Computed values

Within DD-r2SCANH, Br_I in orthorhombic AuI (Fddd, orthorhombic) (substitution level 1/16) is found to have a calculated largest spacing between adjacent energy levels near the Fermi level of 3.162 eV and a calculated electronic gap between occupied and empty levels of 3.162 eV.
Within HSE06 hybrid DFT, Ca_K (10-fold site) in tetragonal K5PdO2Br (P4/mmm, tetragonal) (substitution level 1/20) is found to have a calculated largest spacing between adjacent energy levels near the Fermi level of 1.329 eV and a calculated electronic gap between occupied and empty levels of 0.000 eV.
Neutral P_Ga (site 2 of 4) in orthorhombic Ga4Al4P5As3 (Pmm2, orthorhombic) (32 atoms/cell) was studied in DFT-LDA (remark: doubtful), where its calculated largest spacing between adjacent energy levels near the Fermi level equals 0.318 eV.
Al_Mg (6-fold site) in trigonal Mg3Nb6O11 (P-3m1, trigonal) (substitution level 1/6) was studied in HSE06 hybrid DFT, where its calculated largest spacing between adjacent energy levels near the Fermi level equals 0.840 eV and its calculated electronic gap between occupied and empty levels equals 0.000 eV.
cubic MgCuP (F-43m, cubic) was studied in HSE06 hybrid DFT, where its calculated largest spacing between adjacent energy levels near the Fermi level equals 1.588 eV and its calculated electronic gap between occupied and empty levels equals 1.588 eV.
monoclinic Y3Sc2InN6 (C2, monoclinic) was studied in HSE06 hybrid DFT, where its calculated largest spacing between adjacent energy levels near the Fermi level equals 1.780 eV and its calculated electronic gap between occupied and empty levels equals 1.780 eV.
Within DD-RSH-CAM, Ni_Te (4-fold site) in tetragonal Ga2Te5 (I4/m, tetragonal) (substitution level 1/20) is found to have a calculated largest spacing between adjacent energy levels near the Fermi level of 1.643 eV and a calculated electronic gap between occupied and empty levels of 1.643 eV. In the lab, Ga2Te5 (I4/m) shows a smallest direct gap of 1.36 eV (film, optical absorption corrected for scattering).
A neutral Br-on-Cl antisite in Cs2TeCl4Br2 (I4/mmm) (36-atom cell) was studied in HISS, where its calculated largest spacing between adjacent energy levels near the Fermi level equals 3.240 eV and its calculated electronic gap between occupied and empty levels equals 3.240 eV.
Within HSE06 hybrid DFT, Si_Ga in tetragonal CdGa2O4 (P-42m, tetragonal) (substitution level 1/8) is found to have a calculated largest spacing between adjacent energy levels near the Fermi level of 2.936 eV and a calculated electronic gap between occupied and empty levels of 0.000 eV. Experimentally, undoped CdGa2O4 (Fd-3m) has a band gap of 3.5 eV (powder, diffuse reflectance).
Within PBE0, Bi_Si in wurtz-kesterite Ag2FeSiS4 (substitution level 1/4) is found to have a calculated largest spacing between adjacent energy levels near the Fermi level of 1.844 eV, a calculated electronic gap between occupied and empty levels of 1.844 eV, a total spin moment ms of the cell of 17 Bohr magnetons and a largest on-site spin moment of 3.711 Bohr magnetons.
Ti_Y in gamma-Y2Si2O7 (substitution level 1/8) was studied in r2SCAN meta-GGA, where its calculated largest spacing between adjacent energy levels near the Fermi level equals 3.211 eV and its calculated electronic gap between occupied and empty levels equals 1.064 eV.
Within r2SCAN+D3(BJ)-ATM, S_Br in monoclinic NbOCl2Br (C2, monoclinic) (substitution level 1/6) is found to have a calculated largest spacing between adjacent energy levels near the Fermi level of 1.107 eV and a calculated electronic gap between occupied and empty levels of 1.018 eV.
Within HSE06 hybrid DFT, Bi_Sn in stannite Cu2CdSnSe4 (substitution level 1/4) (remark: doubtful) is found to have a calculated largest spacing between adjacent energy levels near the Fermi level of 0.427 eV. Experiment gives undoped Cu2CdSnSe4 (tetragonal, I-42m) a band gap of 0.89 eV.
Zn10STe9 (P1) was studied in LC-ωPBE, where its calculated largest spacing between adjacent energy levels near the Fermi level equals 6.194 eV and its calculated electronic gap between occupied and empty levels equals 6.194 eV.
tetragonal Ba4SbTe2Br (I4/mmm, tetragonal) was studied in HSE06 hybrid DFT, where its calculated largest spacing between adjacent energy levels near the Fermi level equals 1.267 eV and its calculated electronic gap between occupied and empty levels equals 1.267 eV.
Neutral Ba_i in monoclinic Ba2SrCaSe4 (P2/m, monoclinic) (32 atoms/cell) was studied in DD-r2SCANH (remark: doubtful: the moment doesn't fit the electron count, so bands are partly filled on this k-mesh), where its calculated largest spacing between adjacent energy levels near the Fermi level equals 2.549 eV, its calculated electronic gap between occupied and empty levels equals 0.000 eV, its total spin moment ms of the cell equals 1 Bohr magnetons and its largest on-site spin moment equals 0.138 Bohr magnetons.
Within M05-2X, neutral N_P in tetragonal Al5NP4 (I-4, tetragonal) (30 atoms/cell) is found to have a calculated largest spacing between adjacent energy levels near the Fermi level of 4.299 eV and a calculated electronic gap between occupied and empty levels of 4.299 eV.
As substituting for Bi (site 2 of 4) in K2Bi8Se13 (P-1) (1 in 16) was studied in OFR2, where its calculated largest spacing between adjacent energy levels near the Fermi level equals 0.964 eV and its calculated electronic gap between occupied and empty levels equals 0.964 eV. In experiments on undoped K2Bi8Se13 (phase not stated), the band gap is 0.76 eV.
beta-NiB4O7 was studied in PBE0-1/3 (remark: doubtful), where its calculated largest spacing between adjacent energy levels near the Fermi level equals 7.124 eV.
Within r2SCAN+rVV10, Cr substituting for Si (site 3 of 3) in SrSiO3 (P-1) (1 in 6) is found to have a calculated largest spacing between adjacent energy levels near the Fermi level of 2.068 eV and a calculated electronic gap between occupied and empty levels of 2.068 eV.
A neutral Ge-on-Cl antisite (site 2 of 2) in Li2PbGeCl6 (R3) (40-atom cell) was studied in DD-r2SCANH (remark: doubtful), where its calculated largest spacing between adjacent energy levels near the Fermi level equals 2.977 eV.
Within PBE0+SOC, Cu2CdSnS2Se2 (C2) (remark: doubtful) is found to have a calculated largest spacing between adjacent energy levels near the Fermi level of 1.611 eV.
Neutral V_Te in monoclinic CdGa2Se2Te2 (C2, monoclinic) (35 atoms/cell) was studied in HSE06 hybrid DFT (remark: doubtful: the step to a band edge, which was taken from another method's bands, may not hold here), where its calculated largest spacing between adjacent energy levels near the Fermi level equals 1.844 eV and its calculated electronic gap between occupied and empty levels equals 1.844 eV.
Within DD-r2SCANH, monoclinic W2S3Te (P2/m, monoclinic) is found to have a calculated largest spacing between adjacent energy levels near the Fermi level of 1.101 eV and a calculated electronic gap between occupied and empty levels of 1.101 eV.